ordered MgSn0.25Ge0.25Si0.5N2 [P1, No. 1] was studied in GGA-PBE, where its average electron effective mass equals 0.29 m₀.

Within GGA-PBE, HfPtSi2 [Pmn21] is found to have an atomic volume of 16 Å³/atom.

The (0001) surface of hcp Mn [P63/mmc] (4.0 Å film) was studied in r²SCAN (remark: doubtful), where its WF equals 4.9 eV. Experimentally, Mn (I-43m) has a work function of 4.1 eV (photoelectric).

Within PBE+D3(BJ), ordered Cd0.5Zn0.5S0.75Te0.25 [P3m1, No. 156] is found to have a formation energy of -0.6 eV atom⁻¹.

Within EAM (force field), PtPdCu2 [C2/m] (remark: without LO-TO splitting) is found to have a maximum zone-center phonon frequency (no LO-TO splitting) of 250 cm-1.

Within GGA-PBE, ordered Mg0.25Cd0.25Zn0.5O [Pm, No. 6] (remark: doubtful: it includes the strain energy of another functional's geometry) is found to have a formation energy of -1.7 eV atom⁻¹.

Within r²SCAN, the (010) HfN3Zr2 surface [Immm, No. 71] (6.8 Å thin film) is found to have a density of electronic states g(E) within roughly 0.2 eV on either side of the Fermi level of 0.325 states/eV per atom.

Within r²SCAN, Ti-site Sc (Sc_{Ti}) (site 2 of 2) in ordered TiSi0.75Ge0.25 [Fmmm, No. 69] (1 out of 16) is found to have a density of electronic states g(E) within roughly 0.4 eV on either side of the Fermi level of 0.563 states/eV per atom.

Within r²SCAN+rVV10, Ti-site Sc (Sc_{Ti}) in PtSe4Ti [P-3m1, No. 164] (1 out of 4) is found to have a density of electronic states g(E) within roughly 0.4 eV on either side of the Fermi level of 0.175 states/eV per atom.

ordered W0.5Mo0.5SSe [P-6m2, No. 187] was studied in optB88-vdW, where its calculated largest energy gap near the Fermi level equals 0.445 eV and its calculated energy separation between the highest filled and lowest empty states equals 0.445 eV. As measured, W0.5Mo0.5SSe (alloy, P63/mmc) has an optical gap of 1.74 eV (nanostructure, UV-Vis absorbance).

Al4TaTi [Amm2, No. 38] was studied in PET-MAD-S 1.6 (machine-learned potential) (remark: without LO-TO splitting), where its maximum zone-center phonon frequency (no LO-TO splitting) equals 363 cm-1.

Within GGA-PBE, RbPb2I5 [I4/mcm] is found to have a calculated largest energy gap near the Fermi level of 1.943 eV and a calculated energy separation between the highest filled and lowest empty states of 1.943 eV.